DFT results

At the HSE06+D3(BJ) level, Sn2ZrSe6 (R-3) (-1.2% biaxial strain in the (0001) plane) shows a volume of 24.4 Å³/atom.
At the HSE level, Sn2Ni5MnN2 (No. 139) shows a net moment of 0.28 μB/atom.
According to MACE-MPA-0 (machine-learned potential), orthorhombic ScGdO3 (uniaxial strain ε = -1% along [001]) has a volume of 12.7 Å³/atom. As measured, unstrained ScGdO3 (Pnma) has a volume of 12.47 Å³/atom (diffraction).
According to SCAN, Mg3Zn2Se5 (I-4m2) has an energy of formation of -1.17 eV/atom.
According to vdW-DF-cx, InRh2Zn (No. 225) has a volume of 15.0 Å³/atom.
According to GFN1-xTB (tight binding), ordered In0.4Ga0.2Al0.4P (No. 119) (+0.75% [110]/[001] shear strain) has an energy relative to the unstrained cell of 0.162 meV/atom and a shear stress of 0.299 GPa.
At the r²SCAN+D3(BJ) level, Mo2PtReS8 (No. 187) shows an energy of formation of -0.58 eV/atom.
At the r²SCAN level, TaHfScO6 (No. 102) (uniaxial strain ∥ [100]: +4.5%, transverse dimensions constant) (remark: without LO-TO splitting) shows a top optical phonon of 788 cm-1.
At the OFR2 level, In6SbPTe4 (No. 12) (remark: doubtful: it includes the strain energy of another functional's geometry) shows an energy of formation of -0.28 eV/atom.
According to r²SCAN, Al2Ru3Si (No. 65) (remark: without LO-TO splitting) has a top optical phonon of 366 cm-1.
According to SG4, AlZn2Y4Cd (No. 166) has a density of states within about 0.2 eV of the Fermi level of 0.879 states/eV per atom.
At the HSE level, Cu3AsS4 (Pmn21) (-0.5% biaxial strain in the (100) plane) (remark: doubtful: the result may owe much to the strain of another method's geometry) shows a theoretical smallest direct gap of 0.995 eV. Experiment gives unstrained Cu3AsS4 (Pmn21) a smallest direct gap of 1.44 eV (optical and photocurrent spectra).